DFT results

Formula  Space group  System  measured  Theory  Remark  Result
Mg2CdTeSe2  Cmc2_1  -  -  strained cells' levels (r2SCAN, without spin-orbit coupling)  -  deformation potential constant E_1 for electrons 3.6 eV
Mg4In2N  I41/amd  -  -  r2SCAN  -  rms electron velocity at the Fermi level 8.52 10⁵ m/s; plasma frequency ω_p along a 4.45 eV; b-axis plasma energy ħω_p 4.45 eV; Drude plasma frequency for E ∥ c 1.67 eV
SmCuSb2  P4/nmm  (103) surface  -  PBEsol  -  WF 4.2 eV
ZrOTe  P4/nmm  -  -  HSE06 with spin-orbit coupling where it matters, averaged at 300 K  -  average effective mass of holes with the HSE06 hybrid functional 0.43 m_e
Cu2SiS3  Cmc21  temperature: 600, carriers: holes, doping: 19  Cu2SiS3 (phase not stated): band gap = 2.56 eV  r2SCAN's bands with HSE06+D3's correction to the gap (with spin-orbit coupling)  -  calculated E_g^SOC 2.47 eV
Th2S3-type Ti2O3  -  -  Ti2O3 (corundum, R-3c): formation enthalpy = -367 kcal/mol, or -3.18 eV/atom  r2SCAN  -  formation enthalpy -3.2 eV atom⁻¹
galena (PbS)  -  -  band gap = 0.41 eV (powder, diffuse reflectance)  G0W0 with spin-orbit coupling  -  calculated band gap E_g 0.4 eV
AgHgCdAlS4  I-4  carriers: electrons  -  full matrix elements in PBEsol, on HSE06's bands  -  electron mobility μ_e (full matrix elements) 280 cm2/V·s
orthorhombic perovskite CaCrO3  -  -  -  PBEsol  -  net magnetization 0.0 μB/atom
InSbTe3  Cmc2_1  -  -  G0W0 from r2SCAN  -  electron energy at the onset of rapid impact ionization from G0W0 3.91 eV; onset energy of fast impact ionization for holes (G0W0) 2.9 eV; one-shot GW lifetime of electrons 15 eV above the bottom of the conduction band 0.45 fs; calculated E_g (G0W0, as used in the ionization rates) 1.12 eV
Na2CaBi2Nb4O15  Cmc2_1  -  -  DD-r2SCANH with spin-orbit coupling  -  E_g^dir − E_g (DD-r2SCANH) 0.00 eV
tetragonal TlS  I4/mcm  (110) surface  -  r2SCAN+rVV10  -  surface energy 0.3 J m⁻²
K2Mg(CO3)2  R-3m  -  -  optB86b-vdW  -  net magnetization 0.0 μB/atom
Be2(BO3)F  R-3c  -  -  r2SCAN  -  net magnetization 0.0 μB/atom
ZrVC2 (zirconium vanadium carbide)  R-3m  -  -  r2SCAN  -  volume 11 Å^3/atom
FeCo  Fd-3m  -  FeCo (Pm-3m): ordered moment = 2.9 μB (for Fe, ordered alloy, neutron diffraction and magnetometer); FeCo (phase not stated): saturation magnetisation = 2.4 T (approximate value, 50% Co)  r2SCAN  -  maximum on-site magnetic moment 2.86 μB; magnetisation μ_0M 2.40 T; absolute spin polarisation at the Fermi level 59 %; min(E_non-FM) − E_FM 269 meV per magnetic atom
BaMo3O10  P21/c  (001) surface  -  r2SCAN  perhaps lowered by a distortion  surface energy 0.3 J m⁻²
TiW8  I4/mmm  -  -  r2SCAN  -  formation enthalpy -0.1 eV atom⁻¹
Sc4As3S  Cmmm  -  -  r2SCAN, from the optical spectrum  -  Drude plasma frequency 3.94 eV
Bi6SnO12 (bismuth tin oxide)  R-3  -  -  HSE06  -  calculated band gap E_g 0.0 eV
Ba3SiO5  I4/mcm  -  -  r2SCAN+rVV10  -  compression modulus 88 GPa
Mg2TeSe  R3m  -  -  r2SCAN+rVV10  -  net magnetization 0.0 μB/atom
Ag2BeSiSe4  I-4  -  -  HSE06, of the electrons alone, at long wavelengths  -  n_max − n_min 0.074; n 2.534
Mg2VO3  P-3m1  -  -  r2SCAN  -  density 4.34 g/cm³; energy relative to competing phases 10 meV/atom; cohesive energy 5.50 eV atom⁻¹
Sc2ZrN3 (scandium zirconium nitride)  Immm  -  -  isotropic Eliashberg theory in PBEsol  -  isotropic Eliashberg T_c 0.1 K
ZnAlBS4  I-4  (110) surface  -  r2SCAN+rVV10  -  surface energy 0.6 J m⁻²
Pd5ZnSe (palladium zinc selenide)  P4/mmm  -  -  r2SCAN  -  shear modulus of elasticity 52 GPa; modulus of elasticity 140 GPa
InSnSb (indium tin antimonide)  Imm2  -  -  r2SCAN, for the best-conducting or the mean polarisation  -  lowest plasmon energy for the most conductive or the average polarisation 13.56 eV
MnFeGaO4 (manganese iron gallium oxide)  Imma  -  MnFeGaO4 (spinel, Fd-3m): saturation moment per atom = 0.0786 μB (slowly cooled)  r2SCAN+U  -  maximum on-site magnetic moment 3.99 μB; magnetisation μ_0M 0.00 T; min(E_non-FM) − E_FM -120 meV per magnetic atom
SrZrTeO6  P312  -  -  r2SCAN  -  density 4.99 g/cm³; energy relative to competing phases 25 meV/atom; cohesive energy 5.51 eV atom⁻¹
DyPt8P2 (dysprosium platinum phosphide)  C2/m  -  -  r2SCAN  -  volume 16 Å^3/atom
Li2CdTiO4 (lithium cadmium titanium oxide)  P2/c  -  -  HSEsol  -  volume 10 Å^3/atom